DFT results

With MACE-MPA-0 (machine-learned potential), we obtain for SrCaCd4Sb4 [P-3m1] (biaxially strained by +0.5% in the (0001) plane) a volume of 31 Å³ per atom.
With r2SCAN, we obtain for HfPtS2Se2 [P2/m] a computed band gap of 0.6 eV.
With LDA, we obtain for NbW2MoSe8 [Pmm2] (+1.5% uniaxial strain along [001]) (remark: doubtful) a density of states within about 0.4 eV of the Fermi level of 0.262 states/eV per atom.
Calculations on Ba4Zr3TiO12 [P4/mmm] with MACE-MPA-0 (machine-learned potential) yield a volume of 15 Å³ per atom.
With PBEsol, we obtain for BaSnNCl [R3m] a density of 5.275 g/cm³, a mean distance to the nearest neighbour of 2.702 Å, a lattice constant a of 3.800 Å, a lattice constant c of 23.06 Å and a mean distance from the Ba site to its 6 nearest neighbours of 2.890 Å.
With LDA, we obtain for SbBN2 [R3m] a volume of 11 Å³ per atom.
With PW91, we obtain for TiSi2O6 [C222] (biaxially strained by +3% in the (001) plane) a volume of 16 Å³ per atom.
Calculations on CdSiCS [P3m1] (-1.5% uniaxial deformation along [0001]) with PBE (remark: without LO-TO splitting) yield a top optical phonon of 611 cm⁻¹.
Measurements on ZnCO3 (R-3c) find a volume of 9.39 Å³/atom (diffraction). With MACE-MPA-0 (machine-learned potential), we obtain for calcite-type ZnCO3 a volume of 10 Å³ per atom.
Calculations on 2H-CuAlO2 [P63/mmc] (+1.2% biaxial strain in the (0001) plane) with PBEsol yield a strain normal to the (0001) plane of -0.390 %.
With PW91, we obtain for La4Se3S2O2 [Amm2] an energy of formation of -2.2 eV per atom.
Calculations on a 2D slab of WMoS4 (biaxial strain ε_∥ = -1%) with Stillinger-Weber (force field) (remark: without LO-TO splitting) yield a top optical phonon of 498 cm⁻¹.